{"formula": "KCdCl2Br", "sg": "P4/mmm, tetragonal", "xc": "r2SCANh", "calculated direct band gap [eV]": 3.509}
{"formula": "CaMoN2", "sg": "P6_3/mmc, hexagonal", "xc": "r2SCAN meta-GGA", "calculated direct band gap [eV]": 1.161}
{"formula": "zinc blende MgTe", "case": "+2% axial strain along [110] at fixed cross-section", "observed": "unstrained MgTe (F-43m): band gap 3.6 eV", "xc": "HSE06 hybrid DFT", "calculated direct band gap [eV]": 3.105}
{"formula": "SrTiO3", "sg": "R-3, rhombohedral", "case": "biaxially strained by -1.5% in the (10-10) plane", "observed": "unstrained SrTiO3 (perovskite, Pm-3m): smallest direct gap 3.75 eV (ellipsometry)", "xc": "r2SCAN meta-GGA", "calculated direct band gap [eV]": 4.117}